Calculations on Li8As2Se (R-3m) with the study of doping limits (r2SCAN+rVV10, against HSE06's band edges) yield an EF − EV at the p-type doping limit of -0.12 eV and an n-type doping limit (E_CBM − EF) of -0.069 eV. Calculations on monoclinic Y6BiS3 (P2_1/m) with r²SCAN yield an E_form of the lowest-energy stoichiometric antisite pair of 3.90 eV. In the lab, AlSb (F-43m) shows a smallest direct gap of 2.39 eV (extrapolated to 0 K), a band gap of 1.62 eV (300 K) and a density of 4.23 g/cm³ (zincblende). With HSEsol, we obtain for cubic aluminum antimonide (AlSb) (F-43m) a calculated minimum vertical gap between the valence and conduction bands of 2.37 eV, a calculated electronic band gap Eg with SOC included of 1.45 eV, a calculated density of 4.29 g/cm3 and an energy above the convex hull of competing phases of -262 meV per atom. Calculations on monoclinic PbNi7B16O32 (C2) with r2SCAN+U yield an average volume per atom of 8.1 Å³ per atom. Calculations on orthorhombic CsBeAsO4 (110) (Pna2_1) with r²SCAN yield an E_vac − E_VBM of 5.52 eV. Calculations on tetragonal BiAl2Se4 (P4/nnc) with r²SCAN yield a net spin moment of 0.00 Bohr magnetons per atom. With the study of doping limits (r2SCAN, against HSE06's band edges), we obtain for tetragonal ordered AgIn0.5Ga0.5Te2 (I-4) an n-type doping limit (E_CBM − EF) of 0.14 eV, an EF − EV at the p-type doping limit of -0.15 eV and a lower of the two doping limits, each measured into the gap from its band edge of -0.15 eV. With r2SCAN+rVV10, we obtain for hexagonal vanadium arsenide (VAs) (P6_3/mmc) a largest atom-resolved magnetic moment of 1.53 μB, a magnetization of 0.00 T, an absolute value of the spin polarization at EF of 0.00 % and a magnetic energy difference ΔE = E_other − EFM (lowest-energy other order) of -94.4 meV per magnetic atom. Calculations on tetragonal zirconia (101) with r²SCAN yield an E_vac − E_VBM of 7.26 eV. Calculations on tetragonal PdCu4 (122) (P4_2/m) with r²SCAN yield a vacuum work function of 4.84 eV. Calculations on B in an interstitial position in monoclinic Zr8C4O3 (C2/m) with r²SCAN yield a B binding energy (one added atom) of 1.28 eV, a ΔV on adding one B atom of 3.7 Å³ and a change in total magnetic moment of the cell on adding one B atom of 0.00 μB. With r²SCAN, we obtain for Pu5Ru2Pt (I4/mcm) a largest atom-resolved magnetic moment of 4.89 μB, a magnetization of 1.73 T, an absolute value of the spin polarization at EF of 72 % and a magnetic energy difference ΔE = E_other − EFM (lowest-energy other order) of 48 meV per magnetic atom. Experiment gives BaSi2O2N2 (phase not stated) a band gap of 6.6 eV. With HSE06, we obtain for BaSi2O2N2 (Pbcn) a calculated bandgap energy of 4.46 eV. Calculations on tetragonal Zr4TaN4 (I4/m) with r2SCAN+rVV10 yield a calculated bandgap energy of 0.00 eV. With r²SCAN, we obtain for tetragonal GdZrCu4Si4 (102) (P4/mmm) a surface energy γ of 1.53 J/m2. Calculations on the (10-11) surface of Hf4N3 (R3m) with RPBE yield a nitrogen adsorption energy calculated with the RPBE functional of -2.99 eV. Calculations on orthorhombic Sn8Ge7IrF48 (Fmmm) with r2SCAN0 yield a formation energy from the elements of -2.52 eV atom⁻¹. With r2SCAN, against HSE06's band edges, we obtain for Ga on Si's site in Mg2Si2As3P (C2) a donor level below the CBM of 1.77 eV, an acceptor level above the VBM of 0.07 eV and a deepest defect energy level (above the VBM or below the CBM, whichever is closer) of 0.07 eV. Calculations on Mo in dilute solid solution in orthorhombic Nb3B4 (Immm) with r²SCAN yield a solution energy of Mo relative to its pure element of -0.43 eV, a ΔH_sol(Mo) at saturation of 0.05 eV and a Mo impurity relaxation volume Ω_rel of -2.3 Å³. Calculations on the (11-2) surface of Nb5In (C2/m) with r²SCAN yield a vacuum work function of 4.35 eV. Calculations on tetragonal YNiBC (001) (P4/nmm) (non-spin-polarized) with r²SCAN yield a vacuum work function of 2.91 eV. With r2SCAN+rVV10, we obtain for monoclinic Na2AgGdBr6 (C2) a formation energy from the elements of -1.63 eV atom⁻¹. With r²SCAN, we obtain for monoclinic K2ZrTe3 (11-2) (P2_1/m) a surface energy γ of 0.19 J/m2. Calculations on orthorhombic ScPtCd (130) (Cmcm) with r²SCAN yield a vacuum work function of 3.78 eV. Calculations on ilmenite silver antimonate (R-3) with r²SCAN yield a formation energy from the elements of -1.13 eV atom⁻¹. In the lab, TiSi (Pnma) shows a density of 4.32 g/cm³ (X-ray). Calculations on FeB-type titanium monosilicide (Pnma) with r2SCAN+rVV10 yield a calculated density of 4.30 g/cm3, an energy above the convex hull of competing phases of -44 meV per atom, a cohesive energy of 5.68 eV atom⁻¹ and a DOS at EF of 0.24 per eV per atom. Calculations on rhombohedral LuScO2 (R-3m) with r2SCAN+rVV10 yield a bulk modulus B of 134 GPa. With r²SCAN, we obtain for rhombohedral Co3Ga2 (R-3m) a formation energy from the elements of -0.08 eV atom⁻¹. Calculations on ZnGa2SiAs4 (I-42m) with r2SCAN+rVV10 yield a relative area of the {001} form in the equilibrium morphology of 0.4 %. With r²SCAN, we obtain for GdAsO4 (I41/a) a net spin moment of 0.00 Bohr magnetons per atom. With r2SCAN+U, we obtain for La5Mo2O12 (C2) a calculated density of 6.07 g/cm3 and an energy above the convex hull of competing phases of -3 meV per atom. Calculations on monoclinic UFeZn2 (P2_1/m) with r²SCAN yield a formation energy from the elements of -0.11 eV atom⁻¹.